DFT results

crystal; symmetry; system; experimental value; theory; V/N [Å³/atom]
Al₂TeS₅; P1, no. 1; -; -; r2SCAN+rVV10; 24
ScPdAs; Pnma; -; -; r2SCAN meta-GGA; 17
Ti2VCoZnSi; Cmcm; -; -; r2SCAN meta-GGA; 14
MnFe5B3; P-1; -; -; r2SCAN meta-GGA; 9
mercury beryllium selenide (HgBeSe₂); R3m, no. 160; -; -; r2SCAN+rVV10; 22
Ru₃Se₅F₂; Pca2₁, no. 29; -; -; r2SCAN+rVV10; 17
AgAlTi2O6; P21/m; -; -; r2SCAN meta-GGA; 12
CoWO₄(CO₂); Pc, no. 7; -; -; r2SCAN+U+rVV10; 12
SiB₂O₅; I4₁/a, no. 88; -; -; r2SCAN+rVV10; 12
AgNiPS₄; Pnma, no. 62; -; -; r2SCAN+rVV10; 18
Fr-Sr-Ca-Bi compound Fr₄Sr₃CaBi₄; Pm, no. 6; -; -; r2SCAN+rVV10; 45
yttrium protactinium zirconium oxide (YPaZr₂O₈); I-4, no. 82; -; -; r2SCAN meta-GGA; 12
lanthanum tungsten arsenide (LaW₂As₅); P-1, no. 2; -; -; r2SCAN+rVV10; 20
Ge₃WN₆; P-1, no. 2; spin polarization neglected; -; r2SCAN meta-GGA; 11
copper cobalt selenide (CuCoSe₂); Cm, no. 8; -; -; r2SCAN meta-GGA; 20
CrN; P63/mmc; -; CrN (Fm-3m): volume = 8.92 Å³/atom (diffraction); r2SCAN meta-GGA; 9
PO; Cmce; -; -; r2SCAN+rVV10; 16
Ni3GaP3; Imm2; -; -; r2SCAN+rVV10; 15
copper platinum scandium oxide (CuPt₂ScO₆); Cm, no. 8; -; -; r2SCAN meta-GGA; 11
Zn3O2S; P3; -; -; r2SCAN+rVV10; 14
ScGaTe₂Se; Cmc2₁, no. 36; -; -; r2SCAN+rVV10; 29
β-tungsten monoboride; -; -; WB (I41/amd): volume = 10.27 Å³/atom (diffraction); r2SCAN meta-GGA; 10
rhombohedral BiFeO3; R3c; -; volume = 12.46 Å³/atom (298 K, diffraction); HSE06 hybrid DFT; 13
AuCrSnTe5; P2/m; -; -; r2SCAN+rVV10; 29
bismuth iron oxide (BiFeO₄); I4₁md, no. 109; -; -; r2SCAN meta-GGA; 12
Sn3N2; P-3m1; -; -; r2SCAN+rVV10; 18
palladium tin ruthenium telluride (Pd₂SnRuTe₆); Pm, no. 6; -; -; r2SCAN+rVV10; 25
thallium silicide (Tl₅Si₂); P-3m1, no. 164; spin polarization neglected; -; r2SCAN meta-GGA; 28
copper titanium sulfide (CuTiS₂); R3m, no. 160; -; -; r2SCAN+rVV10; 16
titanium chromium manganese carbide (TiCrMnC); P4/nmm, no. 129; -; -; r2SCAN meta-GGA; 12
Y-V-Co compound YV₅Co₃; P-3m1, no. 164; -; -; r2SCAN meta-GGA; 14
Ti-Ta-Co compound TiTa₂Co₉; P4/mmm, no. 123; -; -; r2SCAN meta-GGA; 12